DFT results

CHGNet 0.3.0 (machine-learned potential) run on Na2UO4 (I4/mmm) finished: volume = 15.9 Å³ per atom; vs experiment: Na2UO4 (Pccn): volume 14.49 Å³/atom (diffraction)